Simulation summary

cubic perovskite CaSnO$_{3}$ (Pm-3m)
functional: SevenNet-0 (machine-learned potential)
VRH shear modulus G: 85.51 GPa
E$_{VRH}$: 215.8 GPa
elastic stiffness constant C$_{11}$: 291.3 GPa
elastic stiffness constant C$_{12}$: 80.62 GPa
elastic stiffness constant C$_{44}$: 74.36 GPa
ν$_{H}$: 0.262
observed: CaSnO3 (Pnma): shear modulus = 88 GPa (powder, ultrasonic interferometry)

rhombohedral Bi$_{2}$RuFeO$_{6}$ (R3)
functional: MACE-MPA-0 (machine-learned potential)
VRH shear modulus G: 37.69 GPa
E$_{VRH}$: 97.21 GPa
elastic stiffness constant C$_{11}$: 121.8 GPa
elastic stiffness constant C$_{12}$: 51.61 GPa
elastic stiffness constant C$_{13}$: 56.87 GPa
elastic stiffness constant C$_{33}$: 119.3 GPa

monoclinic ordered Ta$_{0.5}$Nb$_{0.5}$P$_{2}$ (Cm)
functional: DFT (PBE)
remark: doubtful
VRH shear modulus G: 111.6 GPa
E$_{VRH}$: 271.2 GPa
ν$_{H}$: 0.215
polycrystalline longitudinal elastic wave velocity v$_{l}$: 6.702 km/s
transverse sound velocity v$_{t}$ of the polycrystalline aggregate: 4.038 km/s
Θ$_{D}$ (elastic): 526.7 K

orthorhombic AlGa$_{2}$N$_{3}$ (Cmc2$_{1}$)
functional: MACE-MPA-0 (machine-learned potential)
VRH shear modulus G: 103.2 GPa
E$_{VRH}$: 255.6 GPa
mixing enthalpy with respect to P63mc AlN and P63mc GaN: -0.186 meV atom⁻¹
ν$_{H}$: 0.238
H$_{V}$ (empirical estimate): 15.59 GPa
polycrystalline longitudinal elastic wave velocity v$_{l}$: 7.686 km/s

monoclinic Co$_{5}$Cu (Cm)
functional: MACE-MPA-0 (machine-learned potential)
VRH shear modulus G: 81.66 GPa
E$_{VRH}$: 212.7 GPa
ν$_{H}$: 0.302
polycrystalline longitudinal elastic wave velocity v$_{l}$: 5.675 km/s
transverse sound velocity v$_{t}$ of the polycrystalline aggregate: 3.020 km/s
Θ$_{D}$ (elastic): 450.8 K

Zn2HfGeO6 (R3)
functional: MACE-MPA-0+D3(BJ) (machine-learned potential)
VRH shear modulus G: 88.87 GPa
E$_{VRH}$: 230.3 GPa
highest phonon frequency at q = 0 for the cell used in the calculation: 727.4 1/cm
mixing enthalpy with respect to R3c ZnHfO$_{3}$ and R3c ZnGeO$_{3}$: -5.183 meV atom⁻¹
ν$_{H}$: 0.296
polycrystalline longitudinal elastic wave velocity v$_{l}$: 6.432 km/s

monoclinic ZrSnS$_{4}$ (P2/m)
functional: PET-OMat-S+D3(BJ) (machine-learned potential)
VRH shear modulus G: 22.75 GPa
E$_{VRH}$: 57.35 GPa
ν$_{H}$: 0.260

orthorhombic MgZr$_{2}$O$_{5}$ (Cmcm)
functional: SevenNet-0+D3(BJ) (machine-learned potential)
VRH shear modulus G: 53.83 GPa
E$_{VRH}$: 143.3 GPa

L12 PdCu3 (Pm-3m)
functional: EAM (force field)
VRH shear modulus G: 31.62 GPa
E$_{VRH}$: 87.39 GPa
elastic stiffness constant C$_{11}$: 140.6 GPa
elastic stiffness constant C$_{12}$: 114.7 GPa
elastic stiffness constant C$_{44}$: 56.52 GPa

cubic ordered AlAs$_{0.25}$P$_{0.75}$ (P-43m)
functional: MACE-MPA-0 (machine-learned potential)
VRH shear modulus G: 43.10 GPa
E$_{VRH}$: 112.3 GPa
highest phonon frequency at q = 0 for the cell used in the calculation: 402.1 1/cm
mixing enthalpy with respect to F-43m AlP and F-43m AlAs: 4.236 meV atom⁻¹
ν$_{H}$: 0.302
H$_{V}$ (empirical estimate): 6.509 GPa

rhombohedral In$_{7}$P$_{5}$As$_{2}$ (R3m)
functional: GFN1-xTB (tight binding)
VRH shear modulus G: 20.87 GPa
E$_{VRH}$: 56.37 GPa
elastic stiffness constant C$_{11}$: 95.06 GPa
elastic stiffness constant C$_{12}$: 48.83 GPa
elastic stiffness constant C$_{13}$: 43.66 GPa
elastic stiffness constant C$_{33}$: 103.0 GPa

RuCoGeSi (P21)
functional: SevenNet-l3i5 (machine-learned potential)
VRH shear modulus G: 50.28 GPa
E$_{VRH}$: 138.6 GPa
ν$_{H}$: 0.378
polycrystalline longitudinal elastic wave velocity v$_{l}$: 5.550 km/s
transverse sound velocity v$_{t}$ of the polycrystalline aggregate: 2.455 km/s
Θ$_{D}$ (elastic): 351.1 K

hexagonal ordered Hf$_{0.5}$Zr$_{0.5}$N (P-6m2)
functional: MACE-MPA-0 (machine-learned potential)
VRH shear modulus G: 150.2 GPa
E$_{VRH}$: 375.0 GPa
elastic stiffness constant C$_{11}$: 462.8 GPa
elastic stiffness constant C$_{12}$: 138.9 GPa
elastic stiffness constant C$_{13}$: 131.9 GPa
elastic stiffness constant C$_{33}$: 507.3 GPa

rhombohedral ordered Cd$_{0.4}$Zn$_{0.6}$S$_{0.8}$Se$_{0.2}$ (R3m)
functional: Stillinger-Weber (force field)
VRH shear modulus G: 38.21 GPa
E$_{VRH}$: 98.22 GPa
elastic stiffness constant C$_{11}$: 129.9 GPa
elastic stiffness constant C$_{12}$: 49.31 GPa
elastic stiffness constant C$_{13}$: 47.68 GPa
elastic stiffness constant C$_{33}$: 137.3 GPa

orthorhombic Ag$_{5}$PS$_{4}$ (Cmc2$_{1}$)
functional: SevenNet-0 (machine-learned potential)
VRH shear modulus G: 7.35 GPa
E$_{VRH}$: 19.52 GPa
highest phonon frequency at q = 0 for the cell used in the calculation: 416.1 1/cm
ν$_{H}$: 0.328
polycrystalline longitudinal elastic wave velocity v$_{l}$: 2.370 km/s
transverse sound velocity v$_{t}$ of the polycrystalline aggregate: 1.199 km/s

monoclinic ordered Ta$_{1.5}$Nb$_{0.5}$GeSe (C2)
functional: PET-MAD-S 1.6 (machine-learned potential)
VRH shear modulus G: 95.82 GPa
E$_{VRH}$: 241.6 GPa
highest phonon frequency at q = 0 for the cell used in the calculation: 301.4 1/cm
mixing enthalpy with respect to Imm2 Nb$_{2}$GeSe and Imm2 Ta$_{2}$GeSe: 2.421 meV atom⁻¹

monoclinic ordered Ta$_{0.5}$Nb$_{0.5}$P (Cm)
functional: PET-OMat-S (machine-learned potential)
VRH shear modulus G: 112.1 GPa
E$_{VRH}$: 282.5 GPa
ν$_{H}$: 0.260

Nb2CrMnP2 (Pmn21)
functional: MACE-MPA-0 (machine-learned potential)
VRH shear modulus G: 98.45 GPa
E$_{VRH}$: 258.0 GPa
ν$_{H}$: 0.310
polycrystalline longitudinal elastic wave velocity v$_{l}$: 6.957 km/s
transverse sound velocity v$_{t}$ of the polycrystalline aggregate: 3.648 km/s
Θ$_{D}$ (elastic): 513.1 K

triclinic Si$_{6}$Ge$_{3}$CSn$_{2}$ (P1)
functional: DFT (PBEsol)
VRH shear modulus G: 48.62 GPa
E$_{VRH}$: 121.7 GPa
highest phonon frequency at q = 0 for the cell used in the calculation: 659.0 1/cm
mixing enthalpy with respect to Cm Si$_{3}$Ge$_{2}$Sn and Cm Si$_{3}$C$_{2}$Sn: 42.73 meV atom⁻¹

monoclinic Ta$_{2}$WPtSi$_{2}$Ge$_{2}$ (Pm)
functional: PET-OMat-S (machine-learned potential)
VRH shear modulus G: 34.35 GPa
E$_{VRH}$: 96.00 GPa
highest phonon frequency at q = 0 for the cell used in the calculation: 400.2 1/cm

monoclinic Ni$_{3}$Al$_{4}$ (C2/m)
functional: MEAM (force field)
remark: doubtful: it relaxed to a cell whose proportions differ from the given one's by over 8%
VRH shear modulus G: 64.30 GPa
E$_{VRH}$: 167.6 GPa

Al4AsP3O16 (I-4)
functional: MACE-MPA-0 (machine-learned potential)
VRH shear modulus G: 22.13 GPa
E$_{VRH}$: 50.50 GPa
elastic stiffness constant C$_{11}$: 46.19 GPa
elastic stiffness constant C$_{12}$: 2.40 GPa
elastic stiffness constant C$_{13}$: 15.25 GPa
elastic stiffness constant C$_{33}$: 59.19 GPa

monoclinic Zr$_{2}$TiNbN$_{4}$ (C2/m)
functional: PET-MAD-S 1.6 (machine-learned potential)
VRH shear modulus G: 122.3 GPa
E$_{VRH}$: 311.2 GPa
ν$_{H}$: 0.272
polycrystalline longitudinal elastic wave velocity v$_{l}$: 7.439 km/s
transverse sound velocity v$_{t}$ of the polycrystalline aggregate: 4.161 km/s
Θ$_{D}$ (elastic): 617.3 K

cubic TeSe$_{3}$ (Im-3m)
functional: PET-OMAD-S (machine-learned potential)
VRH shear modulus G: 20.08 GPa
E$_{VRH}$: 55.21 GPa

orthorhombic MgZnSiO$_{4}$ (I2$_{1}$2$_{1}$2$_{1}$)
functional: MACE-MPA-0+D3(BJ) (machine-learned potential)
VRH shear modulus G: 38.18 GPa
E$_{VRH}$: 102.1 GPa
highest phonon frequency at q = 0 for the cell used in the calculation: 884.9 1/cm
ν$_{H}$: 0.337
polycrystalline longitudinal elastic wave velocity v$_{l}$: 6.430 km/s
transverse sound velocity v$_{t}$ of the polycrystalline aggregate: 3.190 km/s

Mo4S7Se (Cm)
functional: PET-MAD-S 1.6+D3(BJ) (machine-learned potential)
VRH shear modulus G: 38.64 GPa
E$_{VRH}$: 93.02 GPa
ν$_{H}$: 0.204

orthorhombic ordered In$_{0.625}$Ga$_{0.125}$Al$_{0.25}$P (Amm2)
functional: PET-OMat-S (machine-learned potential)
VRH shear modulus G: 36.09 GPa
E$_{VRH}$: 91.58 GPa
highest phonon frequency at q = 0 for the cell used in the calculation: 410.5 1/cm
mixing enthalpy with respect to Pmm2 Ga$_{3}$AlP$_{4}$ and Pmm2 In$_{3}$AlP$_{4}$: 7.282 meV atom⁻¹

HfZr3Si4Se2S2 (I4mm)
functional: PET-OMAD-S (machine-learned potential)
VRH shear modulus G: 76.95 GPa
E$_{VRH}$: 190.2 GPa
highest phonon frequency at q = 0 for the cell used in the calculation: 376.8 1/cm
mixing enthalpy with respect to P4mm Zr$_{2}$Si$_{2}$SeS and P4mm Hf$_{2}$Si$_{2}$SeS: 0.597 meV atom⁻¹
ν$_{H}$: 0.236
polycrystalline longitudinal elastic wave velocity v$_{l}$: 5.928 km/s

perovskite BaSnO$_{3}$
functional: rigid-ion Morse (force field)
VRH shear modulus G: 92.24 GPa
E$_{VRH}$: 230.7 GPa
elastic stiffness constant C$_{11}$: 267.3 GPa
elastic stiffness constant C$_{12}$: 97.53 GPa
elastic stiffness constant C$_{44}$: 97.49 GPa
ν$_{H}$: 0.251
observed: shear modulus = 99.9 GPa (polycrystal, 95% dense, ultrasonic pulse-echo), Young's modulus = 244 GPa (powder, ultrasonic pulse-echo), Poisson's ratio = 0.221 (polycrystal, 95% dense, ultrasonic pulse-echo)

monoclinic In$_{3}$GaAl$_{2}$N$_{6}$ (Cm)
functional: MACE-MPA-0 (machine-learned potential)
VRH shear modulus G: 70.94 GPa
E$_{VRH}$: 181.2 GPa
ν$_{H}$: 0.277
H$_{V}$ (empirical estimate): 10.71 GPa
polycrystalline longitudinal elastic wave velocity v$_{l}$: 6.326 km/s
transverse sound velocity v$_{t}$ of the polycrystalline aggregate: 3.512 km/s

Ca3ZnO4 (P-43m)
functional: MACE-MPA-0 (machine-learned potential)
VRH shear modulus G: 23.05 GPa
E$_{VRH}$: 62.62 GPa
elastic stiffness constant C$_{11}$: 91.14 GPa
elastic stiffness constant C$_{12}$: 64.73 GPa
elastic stiffness constant C$_{44}$: 33.48 GPa
highest phonon frequency at q = 0 for the cell used in the calculation: 428.0 1/cm

ScInN2 (C2/m)
functional: DFT (PBE)
VRH shear modulus G: 105.4 GPa
E$_{VRH}$: 264.2 GPa